Calculated properties

Formula, Space group, Theory, Result, measured
tetragonal VPt3Zn2, P4/mmm, r2SCAN, formation energy from the elements -0.64 eV/atom, -
tetragonal Pd9CuIn2, P4/mmm, r2SCAN, partial DOS of Pd 4d states at E_F per eV and Pd atom 0.82; partial DOS of Cu 3d states at E_F per eV and Cu atom 0.27; partial DOS of In 5s states at E_F per eV and In atom 0.17; partial DOS of In 5p states at E_F per eV and In atom 0.19, -
orthorhombic Ca2AuAs, Amm2, r2SCAN+rVV10, shortest Au–As bond length 2.87 Å; shortest Ca–As bond length 3.04 Å; shortest Ca–Au bond length 3.04 Å, -
Ba2RhPt3Sb4, P-4m2, r2SCAN, "plasma frequency 4.04 eV; rms electron group velocity at E_F 5.06 ×10⁵ m/s; λ × ρ_0 16.6 ×10⁻¹⁶ Ω m²; ω_p,min 1.96 eV; largest intraband plasma frequency 4.75 eV; resistivity–mean free path product along the best axis 12.0 ×10⁻¹⁶ Ω m²", -
tetragonal ScZr3Zn4, P4/mmm, r2SCAN, C11 137 GPa; C12 87.1 GPa; C13 90.4 GPa; C33 136 GPa; C44 75.3 GPa; C66 74.3 GPa, -
tetragonal CsAt2, I4/mmm, r2SCAN+rVV10, zz component of the Cs electric-field-gradient tensor in its principal axis system 1.89 ×10²¹ V/m²; η_Q(Cs) 0.01; absolute value of eQV_zz/h at the cesium nucleus 0.156 MHz; highest pure quadrupole resonance frequency of cesium 0.034 MHz, -
monoclinic K2MgPt2O6, C2/m, r2SCAN shifted to the HSE06 gap, direct optical absorption onset E_onset at 1 μm⁻¹ 3.97 eV; calculated absorption onset energy minus bandgap 0.23 eV; direct optical absorption onset E_onset at 10 μm⁻¹ 4.12 eV; direct absorption coefficient at 589 nm 0.00 per μm; photovoltaic efficiency limit of a 0.5 μm film from direct optical transitions 0.0 %, -
monoclinic La2S3 (dilanthanum trisulfide), C2/m, r2SCAN+rVV10, "hole mass 4° off the c-axis 1.1 m_0; m_h* (4° from a*) 4.6 m_0; b-axis hole mass m_h,b 5.8 m_0", -
orthorhombic PbLuCuSe3, Cmcm, r2SCAN, average electron effective mass 0.51 m_0, -
rhombohedral Y3Rh4, R-3, r2SCAN, Y 4d orbital occupancy per atom 2.0; centroid of the occupied Y 4d PDOS (E_F = 0) -2.38 eV; Rh 4d orbital occupancy per atom 8.5; centroid of the occupied Rh 4d PDOS (E_F = 0) -2.03 eV, -
rhombohedral Sb2SeS2, R-3m, GW (G0W0 from r2SCAN), calculated band gap E_g 0.81 eV, "Sb2SeS2 (alloy, Pnma): band gap 1.42 eV (film, optical transmission)"
rhombohedral Zr4IrCu3, R-3m, r2SCAN, "width of the photon-energy range with hyperbolic dispersion 0.00 eV; mean ε2 over 800–2500 nm (interband only, no Drude term) 48", -
triclinic NaEuP2S6, P-1, r2SCAN, "plasma frequency 0.55 eV; rms electron group velocity at E_F 0.66 ×10⁵ m/s; λ × ρ_0 127 ×10⁻¹⁶ Ω m²; ω_p,min 0.35 eV; largest intraband plasma frequency 0.74 eV; resistivity–mean free path product along the best axis 78.3 ×10⁻¹⁶ Ω m²", -
orthorhombic Sr2RhAuIn4, Amm2, r2SCAN, bare conduction-electron plasma energy E_p 3.91 eV; minimum unscreened ħω_p over polarizations 3.23 eV; position of the lowest plasmon resonance 11.10 eV; plasmonic quality factor −ε_1/ε_2 at 633 nm 0.05; opaque-surface solar absorptance α_sol 41 %; visible transmittance T_vis at a film thickness of 10 nm 28 %, -
tetragonal BaCdSbH, P4/nmm, r2SCAN+rVV10, Sb 5p orbital occupancy per atom 4.6; mean energy of the filled antimony 5p states measured from the valence band edge -2.27 eV; H 1s orbital occupancy per atom 1.6; mean energy of the filled hydrogen 1s states measured from the valence band edge -2.67 eV, -
Ba2LaPaS6, P21/c, r2SCAN+rVV10, average Bader volume of Ba 27.7 Å^3; average Bader volume of La 20.9 Å^3; average Bader volume of Pa 18.4 Å^3; average Bader volume of S 32.6 Å^3, -
monoclinic Ba4PtAu2, C2/m, r2SCAN, lightness (L*) 75; a* (CIELAB colour) -3; CIELAB b* 47; chroma C* 47, -
Sr2BN2I, P21/m, r2SCAN, atomic volume 24.1 Å³/atom, volume 23.97 Å³/atom (diffraction)
orthorhombic Ta5Ru6Sb, Immm, r2SCAN, N(E_F) including spin-orbit coupling 0.61 per eV per atom, -
triclinic Ti(N3)Cl3 (titanium azide trichloride), P-1, r2SCAN+rVV10, K_0 14 GPa, -
tetragonal BaSrCaZn, P4mm, r2SCAN, calculated band gap E_g 0.00 eV, -
cubic TaNi3Se4, P-43m, HSE06, max. abs. magnetic moment per Ni atom (within atomic spheres) 0.94 μB, -
TaVGe4, C2/m, r2SCAN, formation energy from the elements -0.10 eV/atom, -
Sc3Cu2Ga, P-3m1, r2SCAN, absorption cross section per unit volume of a small sphere in water from 400 to 700 nm 19 μm²/μm³; absorption cross section per unit volume of a small sphere in water from 700 to 1350 nm 9.9 μm²/μm³, -
monoclinic Ag3GeBr2F6, C2/m, r2SCAN, atomic volume 16.8 Å³/atom, -
monoclinic Li2UTi2S6, C2/m, r2SCAN, atomic volume 19.4 Å³/atom, -
TlMo6Se8, R-3, r2SCAN, modulus of rigidity (G) 19.1 GPa; Young's modulus 50.1 GPa; Poisson ratio 0.31; calculated density 7.02 g/cm³; bulk modulus 43.1 GPa; A_U 2.5, -
monoclinic BaSr2UO6, Pc, r2SCAN, zz component of the Ba electric-field-gradient tensor in its principal axis system -9.37 ×10²¹ V/m²; η_Q(Ba) 0.32; absolute value of eQV_zz/h at the barium nucleus 53.5 MHz; highest pure quadrupole resonance frequency of barium 27.2 MHz; zz component of the U electric-field-gradient tensor in its principal axis system 11.3 ×10²¹ V/m²; η_Q(U) 0.55, -
monoclinic Fe2PSe3, Pm, r2SCAN, zz component of the P electric-field-gradient tensor in its principal axis system 10.1 ×10²¹ V/m²; η_Q(P) 0.44, -
Hf5Sn3Ge, P63/mcm, r2SCAN, formation energy from the elements -0.58 eV/atom, -
cubic ScIrPtAl, F-43m, r2SCAN, Al 3p orbital occupancy per atom 2.3; centroid of the occupied Al 3p PDOS (E_F = 0) -4.35 eV, -
monoclinic La2Zn2N3, C2/m, r2SCAN, "plasma frequency 2.85 eV; rms electron group velocity at E_F 5.64 ×10⁵ m/s; λ × ρ_0 35.0 ×10⁻¹⁶ Ω m²; ω_p,min 1.43 eV; largest intraband plasma frequency 4.44 eV; resistivity–mean free path product along the best axis 14.6 ×10⁻¹⁶ Ω m²", -